According to DFT-r2SCAN, B2 RhGa has an atomic volume of 13.6 Å³/atom. As measured, it has a volume of 13.55 Å³/atom (diffraction). According to MACE-MPA-0 (machine-learned potential), hexagonal MoRuCo [P63/mmc, #194] (ε_[1-100] = +1.5%, uniaxial) has an atomic volume of 13.4 Å³/atom. At the PET-OMat-S (machine-learned potential) level, cubic LaPt4Ag [F-43m, #216] shows an atomic volume of 18.9 Å³/atom. At the DFT (LDA) level, rhombohedral ordered Sn0.1Ge0.3Si0.6 [R3m, #160] shows an atomic volume of 21.4 Å³/atom. At the DFT-r2SCAN level, monoclinic Be2Pb5S5Se2 [Cm, #8] shows an atomic volume of 26.7 Å³/atom. At the DFT-r2SCAN level, trigonal Zr2PdAu3Al2 [P3m1, #156] shows an atomic volume of 18.1 Å³/atom. According to r2SCAN+D4, tetragonal AgAl2S4 [P-42m, #111] has an atomic volume of 21.7 Å³/atom. At the SevenNet-l3i5+D3(BJ) (machine-learned potential) level, tetragonal Sr2PdH4 [I4/mmm, #139] shows an atomic volume of 14.3 Å³/atom. At the DFT-PBEsol level, rhombohedral Ba2ZnB2O6 [R-3m, #166] shows an atomic volume of 12.3 Å³/atom. Experiment gives Ba2ZnB2O6 (Pca21) a volume of 15.12 Å³/atom (diffraction). At the r2SCAN+D3(BJ) level, Ta2GaSe2 [R-3m] (-0.75% biaxial strain in the (0001) plane) shows an atomic volume of 19.3 Å³/atom. According to r2SCAN+D3(BJ), orthorhombic ZrBr2Cl [Amm2, #38] has an atomic volume of 29.7 Å³/atom. At the PBEsol+D3 level, tetragonal CsBe4As3 [P4/mmm, #123] (ε_[001] = -3%, uniaxial) shows an atomic volume of 17.6 Å³/atom.